1. YAu2Zn3 in P6/mmm, on the lattice of YNi2Zn3: HSE06 calculated energy gap 0.00 eV
2. MgZrN$_{2}$ in No. 166: HSE06 calculated energy gap 2.04 eV
3. SrGeTe$_{2}$ in No. 166, constrained to the CaGeTe$_{2}$ lattice: HSE06 calculated energy gap 2.06 eV
4. ordered CuIn$_{0.5}$Ga$_{0.5}$Te$_{2}$ in No. 121, under biaxial strain of +1.5% in the (001) plane, other dimensions fixed: N12 calculated energy gap 0.00 eV [expt.: CuIn0.5Ga0.5Te2 (alloy, I-42d): band gap = 1.27 eV (film, optical absorption)]